Simulation summary

1. 3R-WS2 (space group R3m), +1% biaxial strain in the (10-10) plane: SevenNet-l3i5+D3(BJ) (machine-learned potential) lowest zone-centre optic mode frequency (negative when imaginary) 241.9 cm-1
2. hexagonal FeTe (space group #194): DFT-PBEsol electronic density of states near the Fermi level (within about 0.2 eV) 0.832 states/eV per atom, mean Fermi speed 3.565 10⁵ m/s, spin polarisation in the vicinity of the Fermi level -8.73 %, maximum local spin moment 1.504 Bohr magnetons; vs measured: FeTe (P4/nmm): ordered moment 2 μB (for Fe, approximate value, slight excess Fe, neutron diffraction)
3. Sn2ZrTiO6 (space group P4mm): rSCAN (remark: doubtful: it includes the strain energy of another functional's geometry) relative total energy (P4/mmm phase taken as zero) -140.4 meV per atom
4. tetragonal BaTiO3, +2% biaxial strain parallel to (110): DFT-PBE E_strain 6.989 meV per atom, half-trace of the in-plane stress tensor (compression negative) 4.239 GPa
5. HfZrO3Te, free-standing 2D crystal, -1% uniaxial strain along the shortest lattice vector: PET-MAD-S 1.6 (machine-learned potential) E_strain 1.001 meV per atom, in-plane uniaxial stress (+ tensile, − compressive) -1.332 N/m
6. SnGe6C (space group P3m1), +1% uniaxial strain along [0001]: rev-vdW-DF2 electronic density of states near the Fermi level (within about 0.2 eV) 0.059 states/eV per atom
7. IrCoCu4Al6 (space group P2/m): SevenNet-l3i5 (machine-learned potential) atomic volume 14 A^3/atom
8. triclinic Hf2ZrSnO8 (space group #1): vdW-DF-C09 atomic volume 12 A^3/atom
9. rhombohedral MgAl2SnO6 (space group #155): DFT (r2SCAN) hole effective mass (harmonic mean over directions) 0.754 mₑ
10. tetragonal Fe2Co3Pt3 (space group #115), uniaxially strained by +2.4% along [001]: DFT (r2SCAN) electronic density of states near the Fermi level (within about 0.2 eV) 0.648 states/eV per atom, spin polarisation in the vicinity of the Fermi level -53.53 %, maximum local spin moment 3.292 Bohr magnetons
11. monoclinic ordered Ta0.5Nb0.5As0.25P0.75 (space group #8): DFT-PBEsol unit-cell edge length a 11.84 Å, unit cell dimension b 3.337 Å, cell parameter along the c axis 6.709 Å, density 9.348 g cm⁻³, mean nearest-neighbor separation 2.524 Å, angle β between the conventional lattice vectors a and c 106.4 degrees
12. cubic CsTlCl3 (space group #225), under biaxial strain of -3% in the (001) plane, other dimensions fixed: DFT-PBEsol E_strain 12.94 meV per atom, half-trace of the in-plane stress tensor (compression negative) -2.007 GPa
13. CdZnS2 (space group P63mc), +1% biaxial strain in the (10-10) plane: DFT-PBEsol (remark: doubtful) low-frequency dielectric constant 10
14. cubic PtAu (space group #221): optB88-vdW electronic density of states near the Fermi level (within about 0.2 eV) 0.753 states/eV per atom, mean Fermi speed 4.614 10⁵ m/s, total energy with respect to the CuPt structure type 84.89 meV per atom
15. hexagonal Hf3Co3GeSi2 (space group #174): AM05 electronic density of states near the Fermi level (within about 0.2 eV) 0.671 states/eV per atom
16. rock-salt ZrS (space group Fm-3m): DFT (LDA) atomic volume 17 A^3/atom; vs measured: ZrS (P4/nmm): volume 19.88 Å³/atom (diffraction)
17. monoclinic Ag3Cu9Sn4 (space group #6), uniaxially strained by +4.5% along [001]: DFT-PBE (remark: doubtful) E_strain 5.562 meV per atom
18. trigonal ordered WS1.5Te0.5 (space group #156): PBE+D3(BJ) atomic volume 19 A^3/atom
19. cubic PbHfO3 (space group Pm-3m): HSEsol computed VBM–CBM gap 3.4 eV; vs measured: PbHfO3 (perovskite, Pbam): band gap 3.4 eV (optical measurement)
20. monoclinic Ti2SiO6 (space group #5), uniaxially strained by -3% along [001]: DFT (r2SCAN) (remark: doubtful) CBM effective mass 1.83 mₑ
21. monoclinic Ge5Sn (space group #10): DFT-PBEsol minimum distance from Ge to its nearest neighbors 2.457 Å, d_max from Ge to its first coordination shell 2.614 Å
22. Mn3Sn (space group P63/mmc), +1% biaxial strain in the (0001) plane, other dimensions held: DFT-PBEsol maximum local spin moment 1.679 Bohr magnetons, E_strain 2.958 meV per atom, half-trace of the in-plane stress tensor (compression negative) 3.842 GPa; vs measured: unstrained Mn3Sn (P63/mmc): ordered moment 3 μB (for Mn, by neutron diffraction)
23. rhombohedral CrFe2Al3 (space group #155): DFT-PBE maximum local spin moment 1.860 Bohr magnetons
24. Ge6SSe3Te2 (space group C2/m): PET-OMat-S (machine-learned potential) atomic volume 24 A^3/atom